Computed values

MnTe (P63/mmc) was studied in MACE-MPA-0 (machine-learned potential), where its volume equals 24 Å³/atom. As measured, MnTe (Fm-3m) has a volume of 26.73 Å³/atom (diffraction).
Zn₄Ta₂O₉ (P3̄c1) ((0001) plane strained biaxially by -0.5%) was studied in PET-MAD-S 1.6 (machine-learned potential), where its volume equals 11 Å³/atom.
Within Stillinger-Weber (force field), wurtzite CdS (P6₃mc) ((0001) plane strained biaxially by -0.8%) is found to have a volume of 25 Å³/atom. As measured, unstrained CdS (P63mc) has a volume of 25.12 Å³/atom (diffraction).
ordered Sn₀.₅Ge₀.₅HfO₄ (Cmm2) was studied in DFT (PBE), where its volume equals 12 Å³/atom.
B2 MgAu (Pm-3m) was studied in revPBE+D3(BJ), where its volume equals 17 Å³/atom. Experiment gives it a volume of 17.48 Å³/atom (diffraction).
Within DFT (PBE), Ca2SnTeO6 (C2/m) (+0.5% biaxial strain in the (001) plane) is found to have a volume of 14 Å³/atom.
ordered Zr₀.₇₅Ti₀.₂₅PtSi (Pm) was studied in DFT (PBEsol), where its volume equals 16 Å³/atom.
Within DFT (PBEsol), Ge2Si (P3m1) is found to have a volume of 22 Å³/atom.
Within rev-vdW-DF2, ReAg₂Cl₆ (R3̄) ((0001) plane strained biaxially by -0.8%) is found to have a volume of 23 Å³/atom. As measured, unstrained ReAg2Cl6 (R-3) has a volume of 23.19 Å³/atom (293 K, diffraction).
Within PBE+D3(BJ), CuSnO2 (P4mm) is found to have a volume of 15 Å³/atom.
Within PET-OMat-S+D3(BJ) (machine-learned potential), Al₂NP (R3m) ((0001) plane strained biaxially by -1%) is found to have a volume of 15 Å³/atom.
Within DFT (PBEsol), SbNbO4 (P21/c) is found to have a volume of 14 Å³/atom. In experiments on SbNbO4 (Pna21), the volume is 13.47 Å³/atom (diffraction).
LiAg₂Al (P4/mmm) was studied in r2SCAN meta-GGA, where its volume equals 16 Å³/atom. Experimentally, LiAg2Al (Fm-3m) has a volume of 15.74 Å³/atom (diffraction).
Within DFT (PBEsol), ZrTiN2 (P4/mmm) is found to have a volume of 11 Å³/atom.
Within rev-vdW-DF2, VSn₃S₇Se (P3m1) ((0001) plane strained biaxially by -2%) is found to have a volume of 22 Å³/atom.
HfVZr₂S₈ (C2/m) was studied in DFT (PBE), where its volume equals 22 Å³/atom.
Within r2SCAN meta-GGA, TaAs₂ (C2/m) is found to have a volume of 18 Å³/atom.
Within DFT (PBE), Ce₂Pt₂CdPb (Cm) ((001) plane strained biaxially by +1.5%) is found to have a volume of 25 Å³/atom.
Within DFT (PBE), NiTiO3 (R3c) (+2% biaxial strain in the (0001) plane) is found to have a volume of 10 Å³/atom. When unstrained NiTiO3 (R-3) is measured, the volume is 10.08 Å³/atom (diffraction).
Within DFT (PBEsol), Ti₂CO (R3̄m) ((112̄0) plane strained biaxially by +2%) is found to have a volume of 10 Å³/atom.
V₂Se₅ (I4/mmm) (at 6 gigapascals) was studied in r2SCAN meta-GGA, where its volume equals 28 Å³/atom.
Within PBE+D3(BJ), AlB5P6 (Amm2) is found to have a volume of 16 Å³/atom.
TiVO₃ (R3̄) ((0001) plane strained biaxially by -2%) was studied in DFT (PBE) (remark: not the ground state), where its volume equals 10 Å³/atom.
Within GFN1-xTB (tight binding), CuPt-ordered InGaP2 (R3m) (+3% biaxial strain in the (0001) plane) is found to have a volume of 25 Å³/atom.
Within DFT (PBEsol), ordered In₀.₅Al₀.₅N (P3m1) is found to have a volume of 13 Å³/atom.
Within DFT (PBEsol), Sr2ZrTiO6 (Amm2) (at 4 GPa) is found to have a volume of 13 Å³/atom.
RhCo₂ (P3̄m1) was studied in PET-OMat-S (machine-learned potential), where its volume equals 12 Å³/atom.
Within MACE-MPA-0 (machine-learned potential), chalcopyrite CuAlS2 (I-42d) (+3% uniaxial strain along [100]) is found to have a volume of 19 Å³/atom. When unstrained CuAlS2 (I-42d) is measured, the volume is 18.38 Å³/atom (diffraction).
Within PET-OMat-S (machine-learned potential), Cs₂SnCdI₆ (P4/m) is found to have a volume of 46 Å³/atom.
PbGeSe₂ (P4/mmm) was studied in DFT (PBE), where its volume equals 27 Å³/atom.
Within r2SCAN meta-GGA, ZrNbO₄ (P4/mmm) is found to have a volume of 11 Å³/atom.
Within SevenNet-l3i5+D3(BJ) (machine-learned potential), NaZnBO₃ (C2/c) is found to have a volume of 10 Å³/atom.